Calculated properties

orthorhombic TiNbC$_2$ (Pmmn, no. 59) by HSE06 -> calculated band gap 0.00 eV
orthorhombic Sn$_4$Cu (Ccce, no. 68) by r²SCAN -> average volume per atom 24.0 Å³ per atom
trigonal B$_2$AsP (P3m1, no. 156), 1/1 SL by GFN1-xTB (tight binding) -> average volume per atom 12.5 Å³ per atom
orthorhombic ordered Hf$_{0.5}$Zr$_{0.5}$TaN$_2$ (Pmm2, no. 25) by MACE-MPA-0 (machine-learned potential) -> minimum optical phonon frequency ω$_{min}$ at the Γ point (imaginary modes negative) 111.3 cm-1
tetragonal Al$_2$GaN$_3$ (I$\bar{4}$m2, no. 119), under 6 GPa pressure by PBEsol -> average volume per atom 10.5 Å³ per atom
tetragonal AuAg$_2$ (I4/mmm, no. 139) by EAM (force field) -> minimum optical phonon frequency ω$_{min}$ at the Γ point (imaginary modes negative) 83.97 cm-1
MgFePt2 (P4/mmm) by r2SCAN+rVV10 -> DOS within ~0.4 eV of E$_F$ 0.471 states/eV per atom, spin polarisation near the Fermi level -54.13 %, highest spin moment of any atom 3.370 μ_B
rhombohedral ordered Zr$_{0.25}$Ti$_{0.75}$S$_2$ (R$\bar{3}$m, no. 166) by r²SCAN (remark: doubtful: the cell and its end members may not have kept one structure) -> enthalpy of mixing ΔH$_{mix}$ from the Fd$\bar{3}$m end members TiS$_2$ and ZrS$_2$ 10.57 meV/atom
tetragonal Pt$_3$La$_4$O$_8$ (I4/mmm, no. 139), in the La$_4$Ni$_3$O$_8$ lattice by HSE06 -> DOS within ~0.4 eV of E$_F$ 0.178 states/eV per atom
orthorhombic MgCaSrAsSb (Cmc2$_1$, no. 36) by PET-OMAD-S (machine-learned potential) (remark: without LO-TO splitting) -> top zone-centre optical mode 269 cm-1
hexagonal InYO$_3$ (P6$_3$/mmc, no. 194) by HSE06 -> average volume per atom 14.1 Å³ per atom; vs lab value: InYO3 (P63cm): volume = 13.86 Å³/atom (diffraction)
MgLaPdSi2 (F222) by vdW-DF3-opt2 -> DOS within ~0.4 eV of E$_F$ 0.268 states/eV per atom
tetragonal GaHg$_2$NaS$_4$ (I$\bar{4}$2m, no. 121) by PBEsol -> c$_{13}$ 43.76 GPa, c$_{33}$ 48.50 GPa, c$_{44}$ 21.86 GPa, Poisson's ratio (Voigt–Reuss–Hill average) 0.367, longitudinal sound speed in the polycrystalline material 3.565 km s⁻¹, v$_t$ (polycrystal) 1.633 km s⁻¹
tetragonal RuSrP (P4/nmm, no. 129), (001)-plane biaxial strain: -2.4% by HSE06 -> average volume per atom 23.5 Å³ per atom
tetragonal AlIn$_2$Sb$_3$ (I$\bar{4}$m2, no. 119) by LDA -> enthalpy of formation -0.10 eV/atom
monoclinic CdBa$_2$C$_3$N$_6$ (C2/m, no. 12) by DD-RSH-CAM -> calculated band gap 4.99 eV